Calculated properties

| Compound | Space group | Case | Method | Result | experiment |
|---|---|---|---|---|---|
| rhombohedral Sb | - | biaxially strained by -1% in the (0001) plane | SevenNet-0 (machine-learned potential) | energy relative to the unstrained cell 1.202 meV/atom; mean in-plane stress, positive in tension -0.614 GPa | - |
| NiPtAl | #107 | - | PW91 | volume 13.3 Å³/atom | - |
| Y4PS3 | #221 | - | GGA-PBEsol | density of states within about 0.4 eV of the Fermi level 0.357 states/eV per atom; shear modulus (Hill average) 59.44 GPa; Young's modulus (Hill average) 149.2 GPa; highest zone-centre vibration of the computed cell 315.8 cm⁻¹; Poisson's ratio (Hill average) 0.255; longitudinal speed of sound in a polycrystal 6.114 km/s | - |
| Ge3Si | P-4m2 | - | GGA-PBE | volume 23.0 Å³/atom | - |
| gamma-TiAl | P4/mmm | +1.5% biaxial strain in the (001) plane | optB88-vdW | resistivity times mean free path, ρλ (in the basal plane) 8.265 10⁻¹⁶ Ω m²; resistivity times mean free path, ρλ (along c) 11.04 10⁻¹⁶ Ω m²; mean in-plane stress, positive in tension 2.320 GPa | - |
| BN | F-43m | -1% biaxial strain in the (111) plane | PBEsol on HSE06 bands + SOC | electron mobility at 300 K (mean over directions) 1309 cm²/(V s); electron mobility at 300 K (in the strained plane, on average) 1340 cm²/(V s); electron mobility at 300 K (normal to the strained plane) 1246 cm²/(V s); hole mobility at 300 K (mean over directions) 448.7 cm²/(V s); hole mobility at 300 K (in the strained plane, on average) 552.0 cm²/(V s); hole mobility at 300 K (normal to the strained plane) 242.1 cm²/(V s) | BN (cubic, F-43m): hole mobility = 500 cm²/(V s) (5e+18 carriers per cm³, Hall mobility, p-type); BN (zincblende, F-43m): electron mobility = 200 cm²/(V s) (n-type, highest achieved, donor density 6e16 cm-3) |
| B2 ScZn | - | - | GGA-PBEsol | bulk modulus 84 GPa | - |
| lithium niobite (LiNbO2) | - | biaxially strained by -1.5% in the (0001) plane | PET-MAD-S 1.6 (machine-learned potential) | mean lattice thermal conductivity at 300 K 18.01 W/(m K); lattice thermal conductivity across the c axis at 300 K 24.43 W/(m K); lattice thermal conductivity along the c axis at 300 K 5.148 W/(m K); mean lattice thermal conductivity at 300 K with a single isotope of each element 18.19 W/(m K) | - |
| AlB2-type MgB2 | P6/mmm | - | r2SCAN meta-GGA | volume 9.5 Å³/atom | volume = 9.68 Å³/atom (diffraction) |
| tetragonal PbTiO3 | P4mm | at 10 GPa | GLLB-SC | calculated band gap 2.94 eV | - |
| ordered In0.5Al0.5P0.5As0.5 | #25 | - | GGA-PBEsol | volume 24.0 Å³/atom | - |
| MgO | Fm-3m | -1% biaxial strain in the (110) plane | GGA-PBEsol | density 3.645 g/cm³; mean distance to the nearest neighbour 2.084 Å; shortest distance from Mg to its first shell of neighbours 2.084 Å; longest distance from Mg to its first shell of neighbours 2.099 Å; strain normal to the (110) plane 0.437 % | unstrained MgO (Fm-3m): density = 3.581 g/cm³ |
| TaAlRu2 | #123 | - | r2SCAN meta-GGA | density 11.70 g/cm³; mean distance to the nearest neighbour 2.657 Å; lattice constant a 3.099 Å; lattice constant c 6.060 Å; mean distance from the Al site to its 12 nearest neighbours 2.788 Å | - |
| Tl3TaO4 | #217 | - | HSE06@PBE | calculated smallest direct gap 3.705 eV | - |
| zinc-blende GaSb | F-43m | - | GGA-PBEsol | Vickers hardness (empirical estimate) 4.651 GPa; longitudinal speed of sound in a polycrystal 4.082 km/s; transverse speed of sound in a polycrystal 2.353 km/s; elastic Debye temperature 254.4 K | microindentation hardness = 4.48 GPa, longitudinal speed of sound = 4.26 km/s (298 K), transverse speed of sound = 2.52 km/s, Debye temperature = 269 K (zincblende, calorimetric, low-temperature limit) |
| Li | Im-3m | -0.75% biaxial strain in the (111) plane | GGA-PBEsol | lattice constant a 3.423 Å; density 0.575 g/cm³; mean distance to the nearest neighbour 2.956 Å; shortest distance from Li to its first shell of neighbours 2.956 Å; longest distance from Li to its first shell of neighbours 2.988 Å; strain normal to the (111) plane 0.481 % | unstrained Li (bc cubic, Im-3m): density = 0.534 g/cm³ (293 K); unstrained Li (bcc, Im-3m): a = 3.51 Å (298 K) |